DFT results

Li9P2N in R-3m, +3% biaxial strain in the (10-10) plane by MACE-MPA-0+D3(BJ) (machine-learned potential) -> elastic strain energy 7.519 meV per atom, ⟨σ∥⟩ (tension positive) 2.646 GPa
hexagonal Cs3CuO in P63/mmc by DFT (PBEsol) -> lattice constant a 7.766 Å, cell length c 6.979 Å, ρ_calc 4.357 g cm⁻³, mean NN distance 2.986 Å, distance from copper to the closest atom in its first coordination shell 3.884 Å, longest Cu–X distance (X = first-shell neighbor) 4.203 Å
theta-tantalum nitride by DFT (PBEsol) -> average DOS within approximately ±0.2 eV of the Fermi level 0.035 states/eV per atom, G_Hill 256.0 GPa, E_Hill 622.4 GPa, second-order elastic constant C11 673.5 GPa, second-order elastic constant C12 219.1 GPa, second-order elastic constant C13 161.8 GPa [experiment: TaN (hexagonal): Young's modulus 590 GPa]
orthorhombic ordered Zr0.25Ti0.75Si in Cmc21, under biaxial strain of -1.5% in the (100) plane by r2SCAN meta-GGA -> lattice constant a 7.431 Å, cell parameter along the b axis 10.02 Å, cell length c 6.554 Å, ρ_calc 4.727 g cm⁻³, mean NN distance 2.484 Å, distance from zirconium to the closest atom in its first coordination shell 2.612 Å
GeCSe4 in C2/m, at 1.5 GPa by PET-OMat-S (machine-learned potential) -> cell volume per atom 25.5 Å³/atom
trigonal tellurium, -0.8% strain applied along the [11-20] axis by PBE+D3(BJ) -> cell volume per atom 31.9 Å³/atom [experiment: unstrained Te (P3121): volume 34.00 Å³/atom (diffraction)]
Pb2CoN2 in I4/mmm by DFT (PBEsol) (remark: not the ground state) -> theoretical electronic band gap 0.00 eV
α-cristobalite silica, +2% strain applied along the [110] axis by DFT (PBE) -> theoretical electronic band gap 6.68 eV [experiment: unstrained SiO2 (phase not stated): band gap 9.0 eV (indirect)]
pre-perovskite PbTiO3 in I4/m, +0.75% biaxial strain in the (001) plane by PET-MAD-S 1.6 (machine-learned potential) -> cell volume per atom 14.8 Å³/atom [experiment: unstrained PbTiO3 (I4/m): volume 14.65 Å³/atom (293 K, diffraction)]
rhombohedral ZrAgTeSe in R3m by BLYP (remark: doubtful: it includes the strain energy of another functional's geometry) -> heat of formation -0.56 eV/atom
trigonal ordered Ga0.5Al0.5P in P3m1, -1.6% strain applied along the [0001] axis by PET-MAD-S 1.6 (machine-learned potential) -> elastic strain energy 2.876 meV per atom, axial stress under uniaxial loading (tensile positive) -2.800 GPa
cubic AuAlCr4S8 in F-43m, FM state by HSE06 hybrid DFT -> net magnetization 0.86 μB per atom
hexagonal TaCu5 in P6322 by EAM (force field) (remark: without LO-TO splitting) -> maximum zone-center phonon frequency (no LO-TO splitting) 275 cm-1
Pt2TeSe3 in P2/m, +2% biaxial strain in the (001) plane by DFT-LDA (remark: doubtful) -> average DOS within approximately ±0.4 eV of the Fermi level 0.304 states/eV per atom
orthorhombic ordered Ta0.75Nb0.25W0.25Mo0.75 in Cmm2, (001)-plane biaxial strain: +1%, cell clamped out of plane by DFT (PBE) -> average DOS within approximately ±0.2 eV of the Fermi level 0.733 states/eV per atom, elastic strain energy 4.506 meV per atom, ⟨σ∥⟩ (tension positive) 4.783 GPa
Ti3C2Ge in P63/mmc, -0.75% biaxial strain in the (0001) plane by DFT (PBEsol) -> average DOS within approximately ±0.4 eV of the Fermi level 0.305 states/eV per atom, elastic strain energy 1.846 meV per atom, ⟨σ∥⟩ (tension positive) -3.248 GPa